First-principles data

Within WC, HgCs₂Se₂ (C2/m) is found to have a calculated lowest direct bandgap of 1.681 eV. As measured, HgCs2Se2 (Pbam) has an optical gap of 3.0 eV (at an unstated temperature, by diffuse reflectance, on a powder).

ordered Mg₀.₄Hg₀.₆Te (I4̄m2) (+1.6% biaxial strain in the (001) plane) was studied in DFT-HSE06, where its calculated lowest direct bandgap equals 0.989 eV, its ΔE vs. the undeformed cell equals 2.234 meV/atom and its average in-plane stress (tensile positive) equals 0.638 GPa.

HfOS (P2₁3) was studied in TPSS, where its calculated lowest direct bandgap equals 3.629 eV.

MgNa₂Cl₂Br₂ (Cmmm) was studied in DFT-HSE06, where its calculated lowest direct bandgap equals 5.850 eV.

I₂Br (C2) (-0.5% uniaxial strain along [100]) was studied in DD-r2SCANH (remark: doubtful: differences from other cells or methods may come from unequal k-meshes, smearings or other settings), where its calculated lowest direct bandgap equals 2.505 eV.

Within r2SCAN+D3(BJ)-ATM, Pt₂SnS₃Se₃ (P3m1) (-2.4% biaxial strain in the (0001) plane) is found to have a calculated lowest direct bandgap of 1.103 eV.

Within DFT-r2SCAN, Sn₃Ca₄O₁₀ (I4/mmm) is found to have a calculated lowest direct bandgap of 3.359 eV.

Within DFT-HSE06, CdGaSbS (R3m) (-1.5% biaxial strain in the (11-20) plane) is found to have a calculated lowest direct bandgap of 0.891 eV.

inverse perovskite BaLiH₃ was studied in SCAN, where its calculated lowest direct bandgap equals 3.069 eV.

TlF (P6₃/mmc) was studied in DFT-r2SCAN, where its calculated lowest direct bandgap equals 3.212 eV.

Within DFT-r2SCAN, Al₄GaAs₄Sb (Imm2) (+1.5% biaxial strain in the (001) plane, other dimensions held) is found to have a calculated lowest direct bandgap of 1.248 eV.

Within mBJ, SnLi₈GeO₈ (Amm2) (+1.5% shear strain between [010] and [001]) is found to have a calculated lowest direct bandgap of 5.189 eV.

Sn₆H₁₆O₄P₂ (P1̄) was studied in DD-RSH-CAM, where its calculated lowest direct bandgap equals 3.958 eV.

Within DFT-HSE06, Be₅Cd₃S₄Se₄ (P3m1) (at 8 GPa) is found to have a calculated lowest direct bandgap of 1.507 eV and a directionally averaged hole effective mass (harmonic mean) of 0.419 m0.

Within r2SCAN+rVV10, SbN9 (R-3) (at 2 GPa) is found to have a calculated lowest direct bandgap of 2.954 eV.

Within DFT-HSE06, Cs3K2AuSb2 (R-3m) (on the lattice of Cs3K2AuAs2) is found to have a calculated lowest direct bandgap of 1.899 eV.

Within r2SCAN+D3(BJ), CClF3 (Cmc21) is found to have a calculated lowest direct bandgap of 7.185 eV.

Within DD-RSH-CAM, C2N2Te3 (Pnma) (at 1 GPa) is found to have a calculated lowest direct bandgap of 2.742 eV.

Within DFT (LDA), Cr2S3Se (P3m1) (+1% biaxial strain in the (0001) plane) (remark: doubtful: the gap is so narrow that the bands may be crossed or inverted) is found to have a calculated lowest direct bandgap of 0.519 eV.

Within HLE17, Ga₃Al₅As₆Sb₂ (Cm) is found to have a calculated lowest direct bandgap of 0.624 eV.

Within r2SCAN0, Nb₂Sr₂O₇ (Cmc2₁) (-3% uniaxial strain along [100]) is found to have a calculated lowest direct bandgap of 5.866 eV. Experimentally, unstrained Nb2Sr2O7 (layered perovskite, Cmc21) has a band gap of 3.9 eV.

Al₃Ga₃InSb₇ (R3m) was studied in DFT-HSE06, where its calculated lowest direct bandgap equals 0.725 eV.

rock-salt LaN was studied in DFT-HSE06, where its calculated lowest direct bandgap equals 0.748 eV.

ordered In₀.₆₂₅Ga₀.₃₇₅Te (P3m1) was studied in HSE06@PBE, where its calculated lowest direct bandgap equals 0.860 eV.